DFT results

formula, space group, case, theory, remark, result, lab value
Ta2NbGe6, #21, -, RPBE, -, DOS(E_F) 0.448 states/eV per atom, -
SnCuO2, #8, "2D form, 2 layers", DFT (LDA), -, DOS(E_F) 0.272 states/eV per atom, -
Ni2GaAs, #31, -, DFT-r2SCAN, doubtful, DOS(E_F) 0.369 states/eV per atom, -
cobalt (Co), #225, -, DFT-PBE, -, DOS(E_F) 1.210 states/eV per atom; Fermi velocity averaged over the Fermi surface 3.773 10⁵ m/s; spin polarization near the Fermi level -74.55 %; maximum atom-resolved spin moment 1.758 Bohr magnetons, "Co (cubic close-packed (fcc), nanocrystalline, Fm-3m): ordered moment 1.8 μB (film, 21.6 nm, for Co, 300 K, SQUID magnetometry)"
δ1-molybdenum mononitride, -, -, AM05, -, DOS(E_F) 0.542 states/eV per atom; Fermi velocity averaged over the Fermi surface 6.380 10⁵ m/s, -
ScNbC2(11-20), #166, 9.6 Å film, DFT-PBEsol, -, DOS(E_F) 0.231 states/eV per atom, -
NiCu, #129, -, DFT-PBE, -, DOS(E_F) 1.280 states/eV per atom; Fermi velocity averaged over the Fermi surface 2.271 10⁵ m/s; spin polarization near the Fermi level -66.70 %; maximum atom-resolved spin moment 0.432 Bohr magnetons, -
SnPtSe4, C2/m, -, PBE+rVV10L, -, DOS(E_F) 0.125 states/eV per atom, -
VCoCu(010), #44, 3.5 Å film, r2SCAN+rVV10, -, DOS(E_F) 0.843 states/eV per atom, -
WMoTe4, #31, "2D form, 4 layers", DFT-r2SCAN, -, DOS(E_F) 0.189 states/eV per atom, -
CaZrSi2(010), #38, 10.2 Å film, DFT-r2SCAN, -, DOS(E_F) 0.667 states/eV per atom, -
TaMoSe4, #8, -, DFT-PBEsol, -, DOS(E_F) 0.536 states/eV per atom, -
CsK4, C2/m, "(010) surface, 14.7 Å film", optB86b-vdW, doubtful, DOS(E_F) 0.794 states/eV per atom, -
TiAl2(001), #141, 6.0 Å film, DFT-PBE, -, DOS(E_F) 0.363 states/eV per atom, -
barium monosilicide (BaSi), #63, "(001)-oriented surface, 10.2 Å film", DFT-PBE, -, DOS(E_F) 0.660 states/eV per atom, -
MgTiAgTl, #216, -, DFT-PBE, -, DOS(E_F) 0.703 states/eV per atom, -
tantalum(IV) sulfide (TaS2), #166, "2D form, 2 layers", LDA (VWN), -, DOS(E_F) 0.492 states/eV per atom, -
YAl2Si2, P-3m1, -, RPBE, -, DOS(E_F) 0.321 states/eV per atom, -
RuCoGa2, P4/mmm, "(110) surface, 8.2 Å film", DFT (LDA), -, DOS(E_F) 0.948 states/eV per atom, -
GaAl7(11-20), #166, 5.5 Å film, DFT (LDA), -, DOS(E_F) 0.392 states/eV per atom, -
elemental silver (Ag), -, "(110)-oriented surface, 10.0 Å film", DFT-PBEsol, -, DOS(E_F) 0.243 states/eV per atom, -
WVS4, #59, "2D form, 1 layer", DFT-r2SCAN, -, DOS(E_F) 0.430 states/eV per atom, -
Mn3Pt, #194, -, DFT-PBEsol, -, DOS(E_F) 0.482 states/eV per atom, -
ferrous oxide (FeO), #131, "(101)-oriented surface, 7.4 Å film", DFT-PBE, not the ground state, DOS(E_F) 0.708 states/eV per atom; spin polarization near the Fermi level -89.14 %; maximum atom-resolved spin moment 2.954 Bohr magnetons, -
tantalum diselenide (TaSe2), #194, "2D form, 1 layer", PBE+D3(BJ), -, DOS(E_F) 0.905 states/eV per atom, -
Ca2InN, Cmcm, "(001) surface, 10.0 Å film", DFT-PBE, doubtful, DOS(E_F) 0.398 states/eV per atom, -
TiSnS2Se2, #8, "2D form, 3 layers", DFT (LDA), -, DOS(E_F) 0.204 states/eV per atom, -
WCu(001), #67, 8.0 Å film, DFT-PBE, doubtful, DOS(E_F) 0.704 states/eV per atom, -
CuNi2I6, #12, "2D form, 2 layers", DFT-PBE, not the ground state, DOS(E_F) 0.596 states/eV per atom; spin polarization near the Fermi level 57.13 %; maximum atom-resolved spin moment 1.122 Bohr magnetons, -
TaNbSb2(100), #44, 5.5 Å film, DFT-PBEsol, -, DOS(E_F) 0.911 states/eV per atom, -
TaMo(100), #65, 9.7 Å film, DFT-PBE, -, DOS(E_F) 1.257 states/eV per atom, -
PtNiSi2(010), #31, 10.8 Å film, DFT-PBEsol, -, DOS(E_F) 0.290 states/eV per atom, -